Computed values

With RS-DDH, we obtain for ordered Sc$_{0.5}$Al$_{0.5}$N (P3m1) (+2% (11$\bar{2}$0) biaxial strain) a calculated band gap of 4.4 eV.
With HSE, we obtain for AgCdAlSe$_3$ (Cm) a calculated band gap of 1.3 eV.
As measured, PtMn (P4/mmm) has a band gap of 0 eV (metallic, no gap). Calculations on PtMn (R$\bar{3}$m) with r²SCAN (remark: not the ground state; doubtful) yield a calculated band gap of 0.0 eV.
Calculations on MoTi2Al (Fm-3m) with HSE yield a calculated band gap of 0.0 eV.
With rVV10, we obtain for ordered SnS$_{1.5}$Te$_{0.5}$ (Pm) (with the lattice vectors of W$_2$S$_3$Te) a calculated band gap of 0.0 eV.
Calculations on LiRuF6 (P312) (+2.4% biaxial strain in the (0001) plane) with DD-RSH-CAM yield a calculated band gap of 7.8 eV.
Calculations on ordered HfTa$_{0.5}$Nb$_{2.5}$S$_6$ (P1) with DFT-LDA yield a calculated band gap of 0.5 eV.
With optB86b-vdW, we obtain for Zr$_6$Ti$_4$ZnAg (I4/mmm) a calculated band gap of 0.0 eV.
With r²SCAN, we obtain for SnCdZn6Se8 (P-42m) a calculated band gap of 0.3 eV.
Calculations on Sc$_2$Se$_2$Te (Immm) with GGA-PBEsol yield a calculated band gap of 0.4 eV.
Calculations on Th$_2$N$_2$ClF (R3m) with r2SCAN+SOC yield a calculated band gap of 2.2 eV.
Calculations on V$_2$Sn (I4/mmm) (at 9 GPa) with HSE yield a calculated band gap of 0.0 eV.
Calculations on Ag$_3$AsSe$_4$ (P$\bar{4}$3m) (-0.8% (111) biaxial strain) with HSE (remark: doubtful) yield a calculated band gap of 0.4 eV.
Calculations on Zr$_2$HgN (Cmcm) with r2SCAN+D3(BJ)+SOC yield a calculated band gap of 0.0 eV.
When unstrained GaN (cubic, F-43m) is measured, the band gap is 3.23 eV (300 K). Calculations on zinc-blende GaN (+3% (110) biaxial strain) with WC yield a calculated band gap of 1.2 eV.
With DFT-LDA, we obtain for HfTa$_3$C$_2$N$_2$ (P3m1) a calculated band gap of 0.0 eV.
With HSE, we obtain for cubic LiRhO$_2$ a calculated band gap of 3.4 eV.
With HSE, we obtain for Al8P7As (P3m1) (on the lattice of Ga8P7As) a calculated band gap of 2.4 eV.
With DFT-LDA, we obtain for In$_2$AlP$_2$As (P3m1) a calculated band gap of 0.8 eV.
With DFT-LDA, we obtain for Mg2Hg5STe6 (R3m) a calculated band gap of 0.0 eV.
Calculations on BiSbV$_2$O$_8$ (P2) (+1.5% (100) biaxial strain) with WC yield a calculated band gap of 2.4 eV.
With HSE, we obtain for Ca4GeP (P4/mmm) a calculated band gap of 0.0 eV.
With DD-RSH-CAM, we obtain for Be1 Cd1 Ge1 O1 S3 (P1) (ε<sub>biax</sub> = -1% in the (010) plane) a calculated band gap of 3.6 eV.
Measurements on Ga2AlN3 (alloy, P63mc) find a band gap of 4.09 eV (film, photoluminescence peak). Calculations on Ga$_2$AlN$_3$ (P$\bar{3}$m1) with rev-vdW-DF2 yield a calculated band gap of 1.3 eV.